- L21 HfAu2In: GGA-PBEsol volume 18.7 Å³ per atom [observed: volume = 17.28 Å³/atom (diffraction)]
- digold sulfide (Au2S) (space group Pn-3m, cubic), +1% (001) biaxial strain: r²SCAN volume 24.5 Å³ per atom [observed: unstrained Au2S (Pn-3m): volume = 21.09 Å³/atom (diffraction)]
- rock-salt lithium chloride (space group Fm-3m, cubic): r²SCAN volume 16.5 Å³ per atom [observed: volume = 17.00 Å³/atom (diffraction)]
- B2 MgAu: PET-OMat-S (machine-learned potential) volume 18.0 Å³ per atom [observed: volume = 17.48 Å³/atom (diffraction)]
- AlB2N2P (space group P3m1, trigonal), -1.5% (0001) biaxial strain: r²SCAN volume 9.3 Å³ per atom
- hexagonal molybdenum monophosphide: PET-OMAD-S (machine-learned potential) volume 14.1 Å³ per atom [observed: volume = 14.35 Å³/atom (diffraction)]
- Ta2Co (space group I4/mcm, tetragonal): PET-OMAD-S (machine-learned potential) volume 15.1 Å³ per atom [observed: volume = 15.49 Å³/atom (diffraction)]
- burnt lime (CaO): GGA-PBEsol volume 13.6 Å³ per atom [observed: volume = 13.91 Å³/atom (diffraction)]
- MgHg2S3 (space group I-4m2, tetragonal): GGA-PBE volume 26.0 Å³ per atom
- L12 AuCu3: DFT-LDA volume 12.4 Å³ per atom [observed: volume = 13.08 Å³/atom (diffraction)]
- Fe2SeS3 (space group Pm): GGA-PBEsol volume 13.8 Å³ per atom
- CaCd2As2 (space group P-3m1, trigonal): GGA-PBE volume 24.7 Å³ per atom [observed: volume = 23.99 Å³/atom (diffraction)]
- rock-salt sodium bromide: rSCAN volume 26.3 Å³ per atom [observed: volume = 26.65 Å³/atom (305 K, diffraction)]
- fluorite-type AuIn2, -2% (001) biaxial strain: GGA-PBEsol volume 22.9 Å³ per atom [observed: unstrained AuIn2 (Fm-3m): volume = 22.91 Å³/atom (diffraction)]
- InAl2N3 (space group P-3m1, trigonal): GGA-PBEsol volume 9.7 Å³ per atom
- Y3TiN4 (space group Pm-3m): GGA-PBE volume 13.5 Å³ per atom
- B19 AuCd: DFT-LDA volume 17.6 Å³ per atom [observed: volume = 18.27 Å³/atom (diffraction)]
- HfTi2C3 (space group I4/mmm, tetragonal): DFT-LDA volume 10.6 Å³ per atom
- BaTe3 (space group P-421m): PET-OMAD-S (machine-learned potential) volume 33.1 Å³ per atom
- body-centered cubic vanadium metal: GGA-PBEsol volume 13.0 Å³ per atom [observed: volume = 13.72 Å³/atom (diffraction)]
- TiIr3 (space group I4/mmm, tetragonal): PBE+SOC volume 14.7 Å³ per atom [observed: TiIr3 (Pm-3m): volume = 14.21 Å³/atom (diffraction)]
- Y2AsP (space group P4/mmm): PET-OMAD-S (machine-learned potential) volume 22.9 Å³ per atom
- δ′-niobium(III) nitride: RPBE volume 11.1 Å³ per atom [observed: volume = 10.55 Å³/atom (diffraction)]
- ordered Mg0.5Zn0.5Se (space group R-3m, rhombohedral), under uniaxial strain of -1.2% in the [0001] direction: GGA-PBE volume 20.0 Å³ per atom
- CsO3Cl (space group R3m): r²SCAN volume 19.4 Å³ per atom [observed: volume = 19.67 Å³/atom (298 K, diffraction)]
- Hf2Ge (space group I4/mcm, tetragonal): GGA-PBEsol volume 18.7 Å³ per atom
- GaB2N2P (space group I-4m2, tetragonal), +2.4% (001) biaxial strain: GGA-PBEsol volume 9.9 Å³ per atom
- cubic calcium difluoride: PET-OMat-S (machine-learned potential) volume 14.0 Å³ per atom [observed: volume = 13.50 Å³/atom (100 K, diffraction)]
- α-zirconium (space group P63/mmc, hexagonal), +1% (0001) biaxial strain: GGA-PBEsol volume 22.7 Å³ per atom [observed: unstrained Zr (P63/mmc): volume = 23.28 Å³/atom (diffraction)]
- SrZn2Ge2 (space group I4/mmm, tetragonal): SevenNet-l3i5 (machine-learned potential) volume 21.1 Å³ per atom
- half-Heusler ScPtSb (space group F-43m): r²SCAN volume 21.4 Å³ per atom
- B1 hafnium(III) nitride: PET-OMat-S (machine-learned potential) volume 11.6 Å³ per atom [observed: volume = 11.53 Å³/atom (diffraction)]